First-principles data

Compound; Symmetry; Functional; Remark; Result; lab value
orthorhombic VIr; -; LAK; in its own antiferromagnetic order; magnetic moment 0.00 Bohr magnetons per atom; -
spinel Co3O4; -; HSE06 hybrid DFT; -; computed VBM–CBM gap 3.46 eV; -
Bi4Ge3O12; I-43d; r²SCAN0; -; computed minimum direct energy gap 6.19 eV; band gap 4.1 eV (eulytite, 298 K, approximate)
smithsonite (ZnCO3); R-3c; MS2; -; "cell parameter a 4.643 Å; cell parameter along the c axis 14.938 Å"; a = 4.653, c = 15.025 Å (calcite type (smithsonite), 299 K, X-ray diffraction)
thio-LISICON Li4GeS4; -; HSE06+D3; -; computed VBM–CBM gap 3.57 eV; band gap 4.13 eV (orthorhombic)
beta-GaS; P63/mmc; optB88-vdW; -; "cell parameter a 3.630 Å; cell parameter along the c axis 15.608 Å"; a = 3.59, c = 15.49 Å (hexagonal, layered)
rhombohedral Bi; -; SCAN; -; volume 34.7 Å³/atom; volume 35.38 Å³/atom (diffraction)
D-type Er2S3; -; PBE0; -; volume 23.1 Å³/atom; volume 22.95 Å³/atom (diffraction)
cubic BAs; F-43m; r²SCAN0; -; ΔHf -0.14 eV/atom; -
AgGaTe2; I-42d; MS2; -; volume 29.9 Å³/atom; volume 29.51 Å³/atom (diffraction)
Heusler Mn2VGa; Fm-3m; B3LYP; -; magnetic moment 1.25 Bohr magnetons per atom; saturation moment per atom 0.415 μB (L2_1)
Ba5In4Te4S7; Imm2; r²SCAN0; -; computed VBM–CBM gap 3.00 eV; band gap 2.13 eV (optical absorption edge)
stannite Cu2ZnGeSe4; -; vdW-DF2; -; volume 25.0 Å³/atom; volume 21.73 Å³/atom (diffraction)
LaNi; Cmcm; BLYP; -; ΔHf -0.46 eV/atom; formation enthalpy -49.6 kJ/mol (CrB type)
AlB2-type LuB2; P6/mmm; GGA-PBE; -; volume 11.2 Å³/atom; volume 11.26 Å³/atom (diffraction)
Hf2SnC MAX phase; -; r2SCAN meta-GGA; -; atomisation energy per atom 6.77 eV/atom; -
GdAg2; I4/mmm; DFT-LDA; in its own antiferromagnetic order; magnetic moment 0.00 Bohr magnetons per atom; -
LiV3O8; P21/m; r²SCAN+rVV10; the highest polar mode's; zone-centre transverse optical phonon frequency 1051 1/cm; -
L12 YPd3; Pm-3m; revTPSS; -; volume 16.8 Å³/atom; volume 16.74 Å³/atom (diffraction)
triclinic CuWO4; P-1; revTPSS; in its own antiferromagnetic order; magnetic moment 0.00 Bohr magnetons per atom; -
3R-CuGaO2; -; r²SCAN+D4; the highest of several in any direction; LO phonon frequency at Γ 764 1/cm; -
rock-salt RbF; Fm-3m; r²SCANh; -; "rigidity modulus μ of the isotropic aggregate 14.3 GPa; isotropic Young's modulus 37.3 GPa; Poisson's ratio (polycrystalline average) 0.299; elastic stiffness c11 66.0 GPa; elastic stiffness c12 13.4 GPa; elastic stiffness c13 13.4 GPa"; shear modulus 12.7 GPa, Young's modulus 33.35 GPa (NaCl structure, polycrystal, 298 K, Voigt-Reuss-Hill average of single-crystal constants, from single-crystal elastic constants), Poisson's ratio 0.299 (NaCl structure, polycrystal, 298 K, Voigt-Reuss-Hill average of single-crystal constants, from single-crystal elastic constants), C11 55.09 GPa (NaCl type, single crystal, 300 K, adiabatic), C12 14 GPa (295 K)
tetragonal CsO2; -; optB86b-vdW; -; magnetic moment 0.33 Bohr magnetons per atom; -
cubic GeTe; Fm-3m; r²SCAN+D4; -; volume 26.3 Å³/atom; volume 26.81 Å³/atom (diffraction)